When NpRu2Zn (P4/mmm) is calculated with r²SCAN, the maximum local magnetic moment is 2.68 μB, the net magnetization is 0.32 T, the magnitude of the spin polarization at the Fermi level is 69 % and the energy of the lowest non-ferromagnetic order relative to the ferromagnetic state is 78 meV per magnetic atom.
When orthorhombic SrSnO3 (Pnma) is calculated with G0W0 from r²SCAN (with r²SCAN's spin-orbit coupling added), the minimum vertical band gap from one-shot GW with spin-orbit coupling is 4.27 eV and the calculated minimum direct gap minus fundamental gap from G0W0 with spin-orbit coupling is 0.06 eV.
We ran r²SCAN on zirconium technetium oxide (Zr7TcO16) (P1, triclinic) and found that its magnetization M is 0.00 μB/atom.
We ran r²SCAN on Ag2Zn2Al intermetallic (C2/c, monoclinic) and found that its shear elastic modulus is 43 GPa and its Young's modulus E is 113 GPa.
When Lu(SeO3)F (P-1, triclinic) (no spin) is calculated with r²SCAN, the mass density is 5.73 g/cm^3 and the cohesive energy is 5.25 eV per atom.
We ran r²SCAN on scandium magnesium oxide (Sc3MgO) (Pm-3m, cubic) and found that its cell volume per atom is 18.0 Å^3/atom.
We ran HSE on Tl2ZnGeTe4 (I-42m, tetragonal) and found that its calculated energy band gap is 0.70 eV.
When the (010) surface of Ca2GeS4 (Pnma) is calculated with r²SCAN, the surface energy per unit area is 0.65 J/m^2.
We ran r²SCAN+U on NaV3O7 (C2) and found that its magnetization M is 0.18 μB/atom.
We ran r²SCAN on dysprosium yttrium selenide (Dy3Y2Se7) (C2/m, monoclinic) (remark: 4f moments left out) and found that its magnetization M is 0.00 μB/atom.
When the (101) surface of TiCuAl2 intermetallic (P4/mmm, tetragonal) is calculated with r²SCAN, the surface energy per unit area is 2.06 J/m^2.
We ran r²SCAN+rVV10 on the (110) surface of Cu2AuAsTe4 (I-42m) and found that its surface energy per unit area is 0.39 J/m^2.
When TbOBr (R-3m, rhombohedral) is calculated with r²SCAN, the average electron effective mass is 0.89 m_e.
We ran r²SCAN+rVV10 on the (60-1) surface of Ba19Ga9N9 (C2/m) and found that its surface energy per unit area is 0.63 J/m^2.
When Hf2CoCuGe2 (Pmc21) is calculated with r²SCAN, the ΔHf is -0.57 eV per atom.
When SrLaTa2O3N3 (P1, triclinic) is calculated with r²SCAN, the B0 is 168 GPa.
When ZnSiBi2 (I-42d) is calculated with r²SCAN, the B0 is 46 GPa.
We ran GGA-PBEsol on the (100) surface of rock-salt ScS (Fm-3m) and found that its surface energy per unit area is 0.60 J/m^2.
When Al2GeSe (I-42d) is calculated with HSE, the calculated Eg^dir is 2.00 eV and the calculated band gap in the presence of spin-orbit coupling is 1.80 eV.
When SnNb2O6 (C2/c) is calculated with HSE, the cell volume per atom is 13.0 Å^3/atom. Experiment gives it a volume of 12.87 Å³/atom (diffraction).
When Ca2Ni4Ge3P (P4mm, tetragonal) is calculated with r²SCAN, the calculated energy band gap is 0.00 eV.
When the (110) surface of Cu3AsTe4 (I-42m, tetragonal) is calculated with r²SCAN+rVV10, the surface energy per unit area is 0.46 J/m^2.
When Cu2CdIn2Se5 (Cm) is calculated with the study of doping limits (r²SCAN, against HSE06's band edges), the n-type doping limit below the conduction band minimum is -0.24 eV and the EF − EV at the p-type doping limit is 0.07 eV.
We ran r²SCAN+rVV10 on LiGeSbTe3 (P3m1) and found that its ΔHf is -0.34 eV per atom.
We ran r²SCAN on barium strontium lutetium oxide (BaSr11Lu24O48) (Imm2, orthorhombic) and found that its magnetization M is 0.00 μB/atom.
We ran r²SCAN on Cd2P2O7 (C2/c, monoclinic) and found that its magnetization M is 0.00 μB/atom.
We ran r²SCAN on Zn2SnO4 (P4122) and found that its cell volume per atom is 11.6 Å^3/atom.
We ran r²SCAN on LiVP2Se6 (C2, monoclinic) and found that its ΔHf is -0.60 eV per atom.
We ran HSE on Cu2ZnSiSe3S (Cm) and found that its magnetization M is 0.00 μB/atom.
When P on Te's site in HgZn3Te4 (Pmn21) is calculated with a hydrogen-like model (on r²SCAN+rVV10's band mass) (remark: a hydrogen-like estimate), the acceptor level above the VBM is 0.05 eV and the ionisation energy of the defect's deepest level with respect to the closer band edge is 0.05 eV.
When Ti2Nb5Mo4 (C2/m) is calculated with r²SCAN, the shear elastic modulus is 35 GPa and the Young's modulus E is 97 GPa.
When stannite-type Cu2HgSnS4 is calculated with r²SCAN+rVV10, the equilibrium crystal shape (ECS) elongation is 1, the flatness of the minimum-surface-energy crystal shape is 1.16, the largest {hkl} Wulff area fraction is 29 %, the Wulff-averaged surface energy is 0.57 J/m^2, the formation energy E_f of 5 nm NPs is -0.293 eV per atom and the equilibrium crystal shape (ECS) sphericity Ψ is 0.95.